1. WC-type ZrTe, under uniaxial strain of +2.4% in the [0001] direction: r2SCAN+SOC volume 24.4 A^3/atom; vs experiment: unstrained ZrTe (P-6m2): volume = 23.68 Å³/atom (diffraction)
2. AlGaP2 (No. 160): LDA directional harmonic mean hole mass ⟨1/mh*⟩⁻¹ 0.258 m0
3. HfWSi (No. 156): PBEsol formation energy from the elements 0.02 eV/atom
4. RuCu2Al3 (No. 123): PBEsol volume 13.0 A^3/atom
5. Ta2GaC MAX phase: PBEsol mass density 13.18 g/cm³, mean NN distance 2.322 Å, unit cell dimension a 3.095 Å, unit-cell parameter c 13.48 Å, mean distance between the tantalum site and the 3 closest atoms 2.165 Å; vs experiment: density = 13.05 g/cm³ (theoretical density from lattice parameters), a = 3.1, c = 13.57 Å (MAX phase)
6. TiMo3 (No. 123): PET-MAD-S 1.6 (machine-learned potential) C44 68.40 GPa, Hill-averaged Poisson ratio 0.294, aggregate compressional wave velocity VP 5.455 km s⁻¹, aggregate shear-wave velocity VS 2.948 km s⁻¹, Debye temperature (elastic) 390.3 K
7. LiCd2P2 (No. 139): r2SCAN+rVV10 (remark: without LO-TO splitting) highest optical phonon frequency at Γ 242 1/cm
8. TiNbCP (No. 123): MACE-MPA-0 (machine-learned potential) GH 115.0 GPa, Young's modulus E in the Hill approximation 291.9 GPa, C11 367.6 GPa, C12 228.2 GPa, C13 76.27 GPa, C33 410.9 GPa
9. BaSr2Hg3 (No. 164): PBEsol aggregate compressional wave velocity VP 2.582 km s⁻¹, aggregate shear-wave velocity VS 1.439 km s⁻¹, Debye temperature (elastic) 151.0 K
10. ZnAl2O4 spinel, under uniaxial strain of +1.6% in the [001] direction: LDA energy relative to the unstrained structure 1.420 meV per atom, stress along the uniaxial loading direction (positive for tension) 3.101 GPa
11. AlBAs2 (No. 160), -0.8% (0001) biaxial strain: PBEsol+D3(BJ) volume 17.5 A^3/atom
12. AlGaNAs (Pmm2): PW91 electronic DOS in a window of about ±0.2 eV centered on the Fermi energy 0.155 states/eV per atom, average Fermi velocity 4.557 10⁵ m/s